dolomite CaMg(CO3)2 (R-3): theory against experiment

### C11
| source | value | notes |
|---|---|---|
| hybrid DFT (HSE06) | 205 GPa | calculated |
| DFT (PBE) | 188 GPa | calculated |
| DFT (r2SCAN) | 212 GPa | calculated |
| r2SCAN+D3 | 218 GPa | calculated |
| MS2 | 210 GPa | calculated |
| revPBE | 172 GPa | calculated |
| DFT (LDA) | 226 GPa | calculated |
| vdW-DF3-opt2 | 207 GPa | calculated |
| PBE0 | 205 GPa | calculated |
| rVV10 | 205 GPa | calculated |
| BLYP | 183 GPa | calculated |
| DFT (PBEsol) | 205.9 GPa | calculated |
| r2SCANh | 216 GPa | calculated |
| RPBE | 169 GPa | calculated |
| expt. | 205 GPa | dolomite |
| expt. | 206 GPa | Brillouin scattering |

### C33
| source | value | notes |
|---|---|---|
| HSEsol | 117 GPa | calculated |
| vdW-DF-cx | 108 GPa | calculated |
| DFT (PBE) | 105 GPa | calculated |
| PBE0 | 114 GPa | calculated |
| BLYP | 104 GPa | calculated |
| hybrid DFT (HSE06) | 114 GPa | calculated |
| DFT (r2SCAN) | 116 GPa | calculated |
| HSE06+D3 | 119 GPa | calculated |
| r2SCAN+D3 | 119 GPa | calculated |
| LAK | 122 GPa | calculated |
| optB88-vdW | 113 GPa | calculated |
| vdW-DF3-opt2 | 112 GPa | calculated |
| DFT (PBEsol) | 110.8 GPa | calculated |
| DFT (LDA) | 121 GPa | calculated |
| expt. | 115 GPa | Brillouin scattering |
| expt. | 113 GPa | dolomite, 298 K |
| expt. | 112.8 GPa | ultrasonic |

### Debye temperature
| source | value | notes |
|---|---|---|
| PET-OMAD-S (machine-learned potential) | 594.1 K | calculated |
| DFT (r2SCAN) | 615 K | calculated |
| DFT (PBEsol) | 603.2 K | calculated |
| expt. | 602.5 K | single crystal, 298 K, from elastic constants, Hill average from single-crystal elastic constants, ultrasonic pulse |